Calculations on high quartz (SiO2) ([11-20] axis strained uniaxially by -0.5%) with PET-OMAD-S (machine-learned potential) yield a mean atomic volume of 13.8 Å³ per atom. As measured, unstrained SiO2 (P6222) has a volume of 13.23 Å³/atom (diffraction). Calculations on ZnSiAsSb [R3m] ((0001) biaxial strain, ε = -1%) with GGA-PBE yield a mean atomic volume of 25.3 Å³ per atom. Calculations on YLa [P-6m2] ((0001) biaxial strain, ε = +1.2%) with GGA-PBE yield a mean atomic volume of 35.8 Å³ per atom. Calculations on Mn3SnN [P-4m2] with MACE-MPA-0 (machine-learned potential) yield a mean atomic volume of 12.5 Å³ per atom. Calculations on Te [Pm-3m] (Pm-3m starting model) with r2SCAN+D3(BJ) yield a mean atomic volume of 31.8 Å³ per atom. As measured, Te (P3121) has a volume of 33.94 Å³/atom (diffraction). Calculations on Ru2GeSi [P21] ([100] axis strained uniaxially by +3%) with MACE-MPA-0 (machine-learned potential) yield a mean atomic volume of 14.1 Å³ per atom. With PET-MAD-S 1.6 (machine-learned potential), we obtain for Sn2GeTe3 [P-3m1] ((11-20) biaxial strain, ε = -1%) a mean atomic volume of 30.1 Å³ per atom. Calculations on ZnHgTe2 [P3m1] with WC yield a mean atomic volume of 31.3 Å³ per atom. Calculations on Sn2GeSiO8 [Pmmm] with MACE-MPA-0 (machine-learned potential) yield a mean atomic volume of 10.8 Å³ per atom. Calculations on CuCo12Gd [Fm-3c] with PBE+U yield a mean atomic volume of 12.6 Å³ per atom. With MACE-MPA-0+D3(BJ) (machine-learned potential), we obtain for alpha-AlCuCl4 ([001] axis strained uniaxially by +0.5%) a mean atomic volume of 24.2 Å³ per atom. When unstrained AlCuCl4 (Pna21) is measured, the volume is 25.06 Å³/atom (293 K, diffraction). Calculations on Ga [Cmce] with BLYP yield a mean atomic volume of 22.6 Å³ per atom. Measurements on it find a volume of 19.59 Å³/atom (diffraction). With WC, we obtain for hcp Ru (under 8 GPa) a mean atomic volume of 13.2 Å³ per atom. In the lab, Ru (P63/mmc) at ambient pressure shows a volume of 13.55 Å³/atom (diffraction). With GGA-PBE, we obtain for VTiO4 [I-4m2] (initialized in the I-4m2 phase) a mean atomic volume of 11.3 Å³ per atom. Calculations on Sn4Pt [Ccce] with PET-MAD-S 1.6 (machine-learned potential) yield a mean atomic volume of 24.0 Å³ per atom. In experiments on it, the volume is 23.39 Å³/atom (diffraction). With MEAM (force field), we obtain for Ni3Pd [Cmmm] ((100) biaxial strain, ε = -1.2%) a mean atomic volume of 12.0 Å³ per atom. With GGA-PBEsol, we obtain for Ag4SrPSb [R3m] ((0001) biaxial strain, ε = -2%) a mean atomic volume of 20.3 Å³ per atom. With GGA-PBE, we obtain for MgZn2O3 [P3m1] (P3m1 order with 17% unlike pairs) a mean atomic volume of 12.3 Å³ per atom. With GGA-PBE, we obtain for NiInK2P2 [Cmce] a mean atomic volume of 24.2 Å³ per atom. With MACE-MPA-0 (machine-learned potential), we obtain for beta-tin Si [I41/amd] a mean atomic volume of 15.2 Å³ per atom. As measured, Si (Fd-3m) has a volume of 20.02 Å³/atom (298 K, diffraction). Calculations on ZnO [F-43m] with PBEsol+U yield a mean atomic volume of 10.7 Å³ per atom. Measurements on ZnO (P63mc) find a volume of 11.90 Å³/atom (293 K, diffraction). Calculations on GaIn2ScN4 [Cmmm] with GGA-PBE yield a mean atomic volume of 12.0 Å³ per atom. Calculations on Y2ScInN4 [R-3m] with GGA-PBE yield a mean atomic volume of 13.5 Å³ per atom. With GGA-PBE, we obtain for NiIr11 [P-6m2] a mean atomic volume of 14.3 Å³ per atom.